Simulation summary

Tl4Pt3IrSr2 (No. 115) was studied in PET-OMAD-S (machine-learned potential), where its mean atomic volume equals 23 Å³ per atom. Pd2SrAsP3 (No. 44) (-1.6% (010) biaxial strain) was studied in r²SCAN+SOC, where its electronic DOS in a window of about ±0.2 eV centered on the Fermi energy equals 0.149 states/eV per atom, its energy relative to the unstrained structure equals 6.510 meV atom⁻¹ and its average in-plane stress (tensile positive) equals -3.355 GPa. Within MACE-MPA-0 (machine-learned potential), Nb3Si2 (No. 127) (+0.8% (100) biaxial strain) is found to have an energy relative to the unstrained structure of 2.307 meV atom⁻¹ and an average in-plane stress (tensile positive) of 2.900 GPa. Within r2SCAN, LaF3 (P63/mmc) is found to have a mean atomic volume of 14 Å³ per atom. In experiments on it, the volume is 13.70 Å³/atom (diffraction). LuHO2 (P21/m) (on the lattice of DyHO2) was studied in r2SCAN, where its calculated lowest direct band-gap energy E_dir equals 4.249 eV. PtCu6In (P-6m2) was studied in PBEsol, where its enthalpy of formation equals -0.1 eV per atom. Ag3K2CsC6 (No. 12) was studied in MACE-MPA-0 (machine-learned potential) (remark: without LO-TO splitting), where its highest optical phonon frequency at Γ equals 1918 cm^-1. Within PBEsol, TaScCa2O6 (No. 123) (remark: doubtful) is found to have a me* of 0.42 m₀. V2Zr2C3 (No. 12) was studied in PBEsol, where its electronic DOS in a window of about ±0.2 eV centered on the Fermi energy equals 0.422 states/eV per atom. Within vdW-DF2, Rh3YB2 (No. 191) is found to have an enthalpy of formation of -0.6 eV per atom. Within r²SCAN+rVV10+SOC, Hg8Ge (No. 139) is found to have a mean atomic volume of 23 Å³ per atom. Within PET-OMAD-S+D3(BJ) (machine-learned potential), BaGeAs2O8 (No. 12) (+1.6% (001) biaxial strain) is found to have a mean atomic volume of 14 Å³ per atom. Within PET-OMat-S (machine-learned potential), PbRhIrSc3 (No. 139) (ordered, space group I4/mmm, 100% unlike pairs) is found to have an enthalpy of formation of -0.8 eV per atom. Within PBEsol, ZnGaFe (No. 47) is found to have a density of 7.155 g/cm³, a nearest-neighbor distance averaged over all atoms of 2.433 Å, a lattice parameter a of 2.558 Å, a unit-cell parameter b of 4.093 Å, a unit-cell parameter c of 4.232 Å and a ⟨d⟩ from the Zn site to its 10 NNs of 2.678 Å. hexagonal SnMn3 (external pressure of 2 GPa) was studied in SevenNet-l3i5 (machine-learned potential), where its GH equals 57.33 GPa, its Young's modulus (Voigt–Reuss–Hill average) equals 148.4 GPa, its elastic modulus C11 equals 206.1 GPa, its elastic modulus C12 equals 121.3 GPa, its elastic modulus C13 equals 55.54 GPa and its elastic modulus C33 equals 210.1 GPa. In experiments on SnMn3 (hexagonal kagome, antiferromagnetic, P63/mmc) at ambient pressure, the C13 is 18.1 GPa (single crystal, 300 K, resonant ultrasound spectroscopy) and the C33 is 165.3 GPa (single crystal, 300 K, resonant ultrasound spectroscopy). Within r2SCAN, Ti5Pt6W (No. 65) is found to have an electronic DOS in a window of about ±0.4 eV centered on the Fermi energy of 0.770 states/eV per atom. Within LDA (VWN), AlMn3Ta2 (No. 123) is found to have a net magnetic moment μ of 0.3 μB per atom. Within PBEsol+DMFT, Ni2SrO6 (No. 162) is found to have a largest long-lived d-shell local moment in the paramagnetic state of 0.130 Bohr magnetons, a maximum short-time (τ = 0) d-shell moment of 1.255 Bohr magnetons and a quasiparticle mass enhancement factor m*/mb of 1.089. Ru2Co2Cu2AlGa (P4mm) was studied in LDA, where its net magnetic moment μ equals 0.3 μB per atom. HgZn4S2Se3 (R3m) was studied in SevenNet-l3i5 (machine-learned potential) (remark: without LO-TO splitting), where its highest optical phonon frequency at Γ equals 306 cm^-1. AlW3Nb3Ti (No. 146) was studied in BLYP, where its electronic DOS in a window of about ±0.2 eV centered on the Fermi energy equals 0.670 states/eV per atom. Ni2VSi3 (No. 72) was studied in rSCAN (remark: doubtful: it includes the strain energy of another functional's geometry), where its ΔE relative to the P-4m2 configuration equals 85.87 meV atom⁻¹. Within HSE06, Si2CAs4 (No. 41) is found to have a density of 3.641 g/cm³, a nearest-neighbor distance averaged over all atoms of 2.116 Å, a lattice parameter a of 6.596 Å, a unit-cell parameter b of 16.52 Å, a unit-cell parameter c of 6.160 Å and an average first-shell bond length around the As site of 2.233 Å. Within rVV10, B3N2As (R32) (-2.25% biaxial strain in the (0001) plane, other dimensions held) is found to have a calculated band gap of 0.9 eV. Ag2BeGeTe4 (No. 40) was studied in r2SCAN, where its mean atomic volume equals 29 Å³ per atom. Ir2CoCr13 (No. 123) (constrained to the Fe13CoIr2 lattice) was studied in PBEsol+DMFT, where its largest long-lived d-shell local moment in the paramagnetic state equals 1.096 Bohr magnetons and its maximum short-time (τ = 0) d-shell moment equals 2.034 Bohr magnetons. Ni7Fe5 (No. 65) was studied in HSE06, where its electronic DOS in a window of about ±0.4 eV centered on the Fermi energy equals 0.307 states/eV per atom, its spin polarisation near the Fermi level equals -31.35 % and its highest spin magnetic moment among all atomic sites equals 3.332 Bohr magnetons. Within MACE-MPA-0 (machine-learned potential), ordered Mo0.5W0.5RuCo2 (No. 38) is found to have a mean atomic volume of 13 Å³ per atom. Within HSE06, Sn4CdPbS6 (No. 10) (external pressure of 6 GPa) is found to have a calculated band gap of 0.0 eV. Within HSE06, WMn2Ge (P4/mmm) (+2.25% biaxial strain in the (001) plane) is found to have a calculated band gap of 0.0 eV. Ca3Ti2O7 (Imm2) was studied in r2SCAN, where its calculated band gap equals 2.5 eV. Experiment gives Ca3Ti2O7 (Cmc21) a band gap of 3.94 eV (single crystal, 300 K, optical absorption). Within PBEsol, Cu5AgW2Ti2 (No. 99) is found to have a net magnetic moment μ of 0.0 μB per atom.